## rhombohedral NiGaF₆ (R3̄)
r2SCAN+U and PBEsol+U results
static dielectric constant: 7.8

## monoclinic AgSi₂BO₆ (C2/c)
DFT-r2SCAN results
static dielectric constant: 6.4

## hexagonal CdTe (P6₄22)
r2SCAN and r2SCAN+rVV10 results
static dielectric constant: 17.7
measured: CdTe (F-43m): static permittivity 10.6

## trigonal Li₁₄P₂O₃N₆ (P3̄)
DFT-r2SCAN results
static dielectric constant: 8.3